Computed values

Compound  Space group  System  expt.  Functional  Remark  Largest on-site spin moment [μB]
ZnMnSe2  P-4m2, No. 115  -  -  MGGAC  -  4.306
CoZn  Pm-3m  -  -  DFT (PBEsol)  doubtful  0.677
Na2NiO2  P-3m1  -  -  TASK  -  1.216
Cr2MnS4  P-1, No. 2  -  Cr2MnS4 (Fd-3m): ordered moment = 4.7 μB (powder, for Mn, 4.2 K, neutron diffraction)  DFT (r2SCAN)  doubtful  4.333
Nb2NiO6  C2/m, No. 12  -  -  PBEsol+U  -  1.815
Hg2CuTi-type CoTi2Si  -  -  -  hybrid DFT (HSE06)  doubtful  1.738
CrIn2N3  C2/m, No. 12  -  -  optPBE-vdW  -  2.866
MnCaF6  R-3, No. 148  -  -  DFT (LDA)  -  2.787
MnCu2SiSe4  I-42m, No. 121  -  -  optB88-vdW  -  4.142
Fe2Pb2OS2F2  I4/mmm, No. 139  at p = 4 GPa  -  HISS  -  3.488
MoF5  C2/c, No. 15  -  -  rVV10  -  0.579
β-Co2As2O7  C2/m  at 15 GPa  -  mBJ  -  2.806